Calculated properties

[LDA] NiSrSeO6 (P312), in the SrNiTeO6 lattice (remark: doubtful): mean electronic relative permittivity = 6.229, long-wavelength refractive index (mean over directions) = 2.496
[MACE-MPA-0 (machine-learned potential)] NaMg2Cd2P3 (R-3m): elastic constant C44 = 16.12 GPa, Poisson's ratio (Hill average) = 0.307, longitudinal speed of sound in a polycrystal = 4.503 km/s, transverse speed of sound in a polycrystal = 2.378 km/s, elastic Debye temperature = 281.1 K
[r2SCAN] CaPtMnSi2 (I-4m2): formation energy = -0.79 eV per atom
[HSE06] AlCd2LiSe4 (I-4), at 2 gigapascals: calculated smallest direct gap = 2.811 eV
[PBEsol] Cs2MgH4 (I4/mmm): volume = 18.7 Å³ per atom [measured: Cs2MgH4 (Pnma): volume = 23.59 Å³/atom (diffraction)]
[HSE06] Cu2STe (I-42d): calculated band gap = 0.00 eV
[PET-MAD-S 1.6 (machine-learned potential)] GaAlCu2O4 (P-6m2), (2,2) superlattice: volume = 10.4 Å³ per atom
[OFR2] Cd4ScZr3 (I4mm): density of states within about 0.2 eV of the Fermi level = 0.550 states/eV per atom
[MACE-MPA-0 (machine-learned potential)] ZnCdS2 (R3m): volume = 23.1 Å³ per atom
[r2SCAN] Ga2AlP2Bi (Imm2): formation energy = -0.31 eV per atom
[HSE06+D3(BJ)] Ge3Sn2S5Se5 (P3m1): formation energy = -0.35 eV per atom
[AM05+U] CdCu2SiS2Te2 (C2), uniaxial strain ε = +1% along [001]: energy relative to the unstrained cell = 0.327 meV/atom, uniaxial stress, positive in tension = 0.470 GPa
[MS2] Cu2Mg2Ba (I4/mmm), in the CaMg2Cu2 lattice: calculated band gap = 0.00 eV
[LDA] BiTlMg (F-43m): lowest optical phonon at the zone centre (negative if imaginary) = 57.13 cm⁻¹
[PBEsol] Zr2SrBaO6 (Imm2) (remark: without LO-TO splitting): highest zone-center phonon frequency = 783 cm⁻¹
[PBEsol] PbZn3Se2Te2 (Cm): calculated smallest direct gap = 1.255 eV